M'-type yttrium tantalate, (010) facet, 5.5 Å slab
functional: DFT (PBE)
electron affinity χ: 3.0 eV

SnSiO4 (P-42_1m, No. 113), (100) facet, 8.9 Å slab
functional: vdW-DF-cx
electron affinity χ: 5.8 eV

InGaAlP3 (P3m1), (11-20) surface, 5.9 Å film
functional: HSE06@PBE
electron affinity χ: 4.7 eV

GeSiO4 (P2_1/c, No. 14), (010) facet, 8.6 Å slab
functional: DFT (PBEsol)
electron affinity χ: 5.5 eV

silica (SiO2) (Pna2_1, No. 33), (100) facet, 10.2 Å slab
functional: PBE+D3(BJ)
electron affinity χ: 4.5 eV
experiment: SiO2 (amorphous): electron affinity 0.9 eV (300 K, approximate)

MgZnO2 (P4/mmm), (110) surface, 8.6 Å film
functional: DFT (PBE)
electron affinity χ: 3.4 eV

vacancy-ordered double perovskite potassium hexabromoplatinate, (111) facet, 18.3 Å slab
functional: HSE06@PBE
electron affinity χ: 4.8 eV

cadmium chloride (CdCl2), isolated sheet
functional: HSEsol
electron affinity χ: 3.5 eV

InGaAsSb (R3m, No. 160), (11-20) facet, 4.4 Å slab
functional: DFT (PBE)
electron affinity χ: 3.8 eV

Pb2SnSe3 (P-3m1), (11-20) surface, 4.3 Å film
functional: DFT-LDA
electron affinity χ: 3.7 eV

wurtzite cadmium sulphide (P6_3mc, No. 186), (10-10) facet, 14.6 Å slab
functional: r2SCAN meta-GGA
electron affinity χ: 4.4 eV
experiment: CdS (P63mc): electron affinity 4.5 eV

alpha-tin monoselenide (Pnma, No. 62), isolated sheet, 2-layer
functional: rev-vdW-DF2
electron affinity χ: 3.7 eV
experiment: SnSe (orthorhombic (GeS-type, Pnma)): electron affinity 4.03 eV ((100) face, photoemission plus optical absorption)

In3Sb3SeS5Te3, isolated sheet
functional: DFT (PBEsol)
remark: doubtful
electron affinity χ: 5.1 eV

Ge3Si (P6_3mc, No. 186), (10-10) facet, H-passivated thin film, t = 10.4 Å
functional: r2SCAN+rVV10
electron affinity χ: 3.6 eV

tetragonal SiS2 (I-42d), (110) surface, 7.6 Å film
functional: PBE+D3
electron affinity χ: 4.4 eV

BiSbSeTe2 (P2/m, No. 10), isolated sheet, 1-layer-thick film
functional: r2SCAN+D3(BJ)
electron affinity χ: 4.4 eV

Ga2Al3P4As (R3m, No. 160), (11-20) facet, 5.8 Å slab
functional: DFT (PBEsol)
electron affinity χ: 5.2 eV

o-hafnia (Pca2_1, No. 29), (100) facet, 5.3 Å slab
functional: PW91
electron affinity χ: 3.1 eV
experiment: HfO2 (phase not stated): electron affinity 2.5 eV

lanthanum yttrium oxide (LaYO3) (P2_1/m, No. 11), (010) facet, 7.5 Å slab
functional: DFT (PBEsol)
electron affinity χ: 1.3 eV

K4NaCl5 (C2/m, No. 12), (100) facet, 6.4 Å slab
functional: HSE06 hybrid DFT
electron affinity χ: 1.8 eV

tin monosulfide (SnS) (Pnma, No. 62), (010) facet, 8.0 Å slab
functional: revTPSS
electron affinity χ: 4.0 eV
experiment: SnS (Pnma): electron affinity 3.65 eV (single crystal, 300 K, XPS and IPES)

GaAlN2 (Pmn2_1, No. 31), (100) facet, 6.3 Å slab
functional: HSE06@PBE
electron affinity χ: 3.3 eV

Ga4TeSe3 (P2/m), sheet, 1 layer
functional: HSE06@PBE
remark: doubtful
electron affinity χ: 3.4 eV

B6N3AsP2 (P31m, No. 157), (10-10) facet, 13.0 Å slab
functional: HSE06@PBE
electron affinity χ: 3.6 eV